Computed values

tetragonal Mn₂SnGe in I4mm, no. 107
functional: HISS
remark: doubtful: the run may have ended in a false, metastable or unconverged electronic or spin state
D(E) averaged from about 0.2 eV below to about 0.2 eV above E_F: 0.252 states/eV per atom
avg. Fermi velocity v_F: 3.218 10⁵ m/s

rhombohedral LaPdCuLi in R3m, no. 160, sheared by +2.4% between the [11-20] and [1-100] axes
functional: HSE06
D(E) averaged from about 0.2 eV below to about 0.2 eV above E_F: 0.396 states/eV per atom
avg. Fermi velocity v_F: 5.375 10⁵ m/s
strain-induced change in total energy: 1.008 meV/atom
σ_shear: 0.619 GPa

tetragonal Ba₄Mg₃Zn in P4/mmm, no. 123
functional: PBEsol
B_0: 19 GPa

tetragonal Ni₃Ag in I4/mmm, no. 139
functional: PBEsol
E_f: 0.2 eV atom⁻¹

orthorhombic Ba₄La₄Sb₃As in Amm2, no. 38
functional: HSE06
D(E) averaged from about 0.4 eV below to about 0.4 eV above E_F: 0.813 states/eV per atom

triclinic C₁₀H₆S₂ in P-1, no. 2, under 3 GPa pressure
functional: M05-2X
computed smallest direct gap: 5.356 eV

trigonal CsMnFeCl₆ in P312, no. 149
functional: HSE06
remark: not the ground state
maximum atom-resolved spin moment: 4.613 Bohr magnetons

Mo4Rh8Co3Ru in Cm
functional: HSE06
E_f: -0.2 eV atom⁻¹

monoclinic Hf₃TiTe₈ in C2/m, no. 12
functional: r2SCAN+rVV10
remark: doubtful: it includes the strain energy of another functional's geometry
E_f: -0.9 eV atom⁻¹

orthorhombic Fe₂PtNi₅ in Cmmm, no. 65, +1.5% biaxial strain parallel to (001)
functional: CHGNet 0.3.0 (machine-learned potential)
mean atomic volume: 12 Å3/atom

Ti3Si5C8 in P3m1, -1% biaxial strain in the (11-20) plane
functional: PBEsol
strain-induced change in total energy: 3.176 meV/atom
average in-plane normal stress (+ tensile, − compressive): -4.101 GPa

orthorhombic C₆H₁₀N₂O₄ in Ibam, no. 72, under 6 GPa pressure
functional: HSE06+D3
lattice parameter along the a axis: 8.063 angstrom
lattice parameter b: 11.93 angstrom
lattice constant c: 6.277 angstrom
ρ_calc: 1.916 g cm⁻³
average nearest-neighbor distance ⟨d_NN⟩: 1.121 angstrom
shortest O–X distance (X in the first shell): 1.254 angstrom
experiment: C6H10N2O4 (Ibam): a = 8.251, b = 12.409, c = 7.026 Å (293 K, diffraction, on the paper's own axes)